GFN1-xTB (tight binding) gives titanium(IV) oxide(B) (space group C2/m) ((010) biaxial strain, ε = +1.2%) a volume of 10.7 Å³ per atom. Experimentally, unstrained TiO2 (P42/mnm) has a volume of 10.41 Å³/atom (diffraction).
SevenNet-0 (machine-learned potential) predicts that hexagonal LiLaF4 (space group P-6m2) has a volume of 12.7 Å³ per atom.
RPBE predicts that rhombohedral CdZnSe2 (space group R3m) ((0001) biaxial strain, ε = +2%) has a volume of 28.6 Å³ per atom.
PBE predicts that rhombohedral perovskite BiAlO3 ((0001) biaxial strain, ε = -1%) has a volume of 11.3 Å³ per atom.
PBEsol gives h-scandium(III) nitride (space group P6_3/mmc) a volume of 13.2 Å³ per atom. Experiment gives ScN (Fm-3m) a volume of 11.46 Å³/atom (diffraction).
PET-OMat-S (machine-learned potential) predicts that rhombohedral Ni4AuCuSn2 (space group R-3m) has a volume of 14.1 Å³ per atom.
MACE-MPA-0 (machine-learned potential) gives orthorhombic HfTiN (space group Cmmm) (+1.2% [010] uniaxial strain) a volume of 14.0 Å³ per atom.
PBEsol predicts that Be3Cd2Zn2Te7 (space group R3m) has a volume of 27.1 Å³ per atom.
MACE-MPA-0 (machine-learned potential) gives AlBiFe2O6 (space group R3) a volume of 11.5 Å³ per atom.
PBEsol predicts that trigonal Si3Ge2Sn (space group P3m1) has a volume of 23.2 Å³ per atom.
SevenNet-0 (machine-learned potential) predicts that otavite (cadmium(II) carbonate) has a volume of 12.0 Å³ per atom. When CdCO3 (R-3c) is measured, the volume is 11.39 Å³/atom (diffraction).
PBEsol predicts that monoclinic La2Ag2ZnSn (space group Pc) has a volume of 24.0 Å³ per atom.
PBEsol predicts that orthorhombic MgZr2O5 (space group Cmcm) ((001) biaxial strain, ε = +0.75%) has a volume of 13.5 Å³ per atom.
LAK gives Sb (space group Pm-3m) (at 1.5 GPa) a volume of 30.6 Å³ per atom. Measurements on Sb (Pm-3m) at ambient pressure find a volume of 31.55 Å³/atom (diffraction).
PET-OMat-S (machine-learned potential) gives orthorhombic Mo2VN3 (space group Pmn2_1) a volume of 9.7 Å³ per atom.
LDA predicts that LaY (space group P63/mmc) (at 4 GPa) has a volume of 28.7 Å³ per atom.